First-principles data

Q: What does GGA-PBEsol give for Sn2CuIn (space group P4/mmm) (on the lattice of Ag2CuIn)?
A: The min. optical phonon freq. at Γ (imag. as negative) is 24.84 1/cm.

Q: What does r²SCAN give for PtRh$_{2}$V (space group Ama2)?
A: The volume per atom is 14 Å³/atom.

Task: estimate the r²SCAN result for Cd$_{3}$CaO$_{4}$ (space group Cmmm).
Answer: formation enthalpy -1.8 eV atom⁻¹

Experimentally, unstrained GeO2 (P42/mnm) has a volume of 9.21 Å³/atom (diffraction).
Task: estimate the optB88-vdW result for rutile GeO2 (space group P42/mnm) (-0.75% biaxial strain in the (110) plane).
Answer: volume per atom 10 Å³/atom

Measurements on NaNbO3 (R3c) find a volume of 11.93 Å³/atom (84 K, diffraction).
Q: What does r²SCAN give for sodium niobate (NaNbO$_{3}$) (space group R3c)?
A: The volume per atom is 12 Å³/atom.

Task: estimate the optPBE-vdW result for Sr2Cd2SiGe (space group P4mm) (on the lattice of Sr2Mg2SiGe).
Answer: DOS near E$_{F}$ (about ±0.2 eV) 0.219 states/eV per atom

Task: estimate the HSE result for ordered BaS$_{0.5}$Te$_{0.5}$ (space group R3m).
Answer: volume per atom 50 Å³/atom

Task: estimate the DD-r2SCANH+SOC result for ordered LiGaSe$_{1.5}$Te$_{0.5}$ (space group C2) (+1% biaxial strain in the (010) plane).
Answer: computed band gap 3.3 eV

Q: What does N12 give for RuNi$_{3}$Nb$_{8}$ (space group C2/m)?
A: The volume per atom is 16 Å³/atom.

Q: What does GGA-PBEsol give for CuAg$_{2}$Mg (space group I4/mmm) (+2.4% biaxial strain in the (110) plane) (remark: without LO-TO splitting)?
A: The top zone-centre optical mode is 255 1/cm.

Q: What does r2SCAN+rVV10 give for Cu$_{8}$Mn (space group I4/mmm) (remark: not the ground state)?
A: The formation enthalpy is 0.0 eV atom⁻¹.

Task: estimate the HSE result for ordered RbCd$_{0.5}$Zn$_{0.5}$F$_{3}$ (space group Fm$\bar{3}$m).
Answer: computed band gap 5.6 eV

Q: What does LDA give for PtPdH$_{6}$ (space group R$\bar{3}$)?
A: The volume per atom is 8 Å³/atom.

Q: What does HSE06+D3(BJ) give for Sn2PtS3Se3 (space group P3m1) (+2.4% uniaxial strain along [0001])?
A: The volume per atom is 22 Å³/atom.

Q: What does PET-MAD-S 1.6 (machine-learned potential) give for InB$_{3}$As$_{2}$Sb$_{2}$ (space group R3m)?
A: The compression modulus is 88 GPa.

Task: estimate the HSE result for W$_{2}$ScCsO$_{8}$ (space group P$\bar{3}$m1).
Answer: formation enthalpy -2.6 eV atom⁻¹

Task: estimate the PET-MAD-S 1.6 (machine-learned potential) result for ordered MgTe$_{0.75}$S$_{0.25}$ (space group P$\bar{4}$3m).
Answer: volume per atom 31 Å³/atom

Task: estimate the RS-DDH result for SnK$_{2}$Se$_{3}$ (space group P$\bar{1}$) (-1% biaxial strain in the (001) plane).
Answer: computed band gap 3.2 eV

Task: estimate the r²SCAN result for Sc$_{3}$N (space group R$\bar{3}$c).
Answer: volume per atom 18 Å³/atom

Task: estimate the GGA-PBEsol result for ordered Sc$_{0.2}$Al$_{0.8}$N (space group I$\bar{4}$m2).
Answer: volume per atom 11 Å³/atom

Q: What does LAK give for Sn$_{2}$AlCuO$_{6}$ (space group R3) (at 8 GPa)?
A: The DOS near E$_{F}$ (about ±0.2 eV) is 0.569 states/eV per atom.

Q: What does HSE give for TiTaSi$_{2}$As$_{2}$ (space group P4mm) (on the lattice of TaVSi2As2)?
A: The computed band gap is 0.0 eV.

Task: estimate the MS2 result for AgCsO$_{2}$ (space group C2/c).
Answer: volume per atom 25 Å³/atom

Experimentally, SnCoMn2 (F-43m) has a saturation moment per atom of 0.745 μB (polycrystal, 5 K, SQUID).
Q: What does GGA-PBEsol give for SnCoMn$_{2}$ (space group F$\bar{4}$3m) (remark: doubtful)?
A: The net spin moment is 0.8 μB per atom.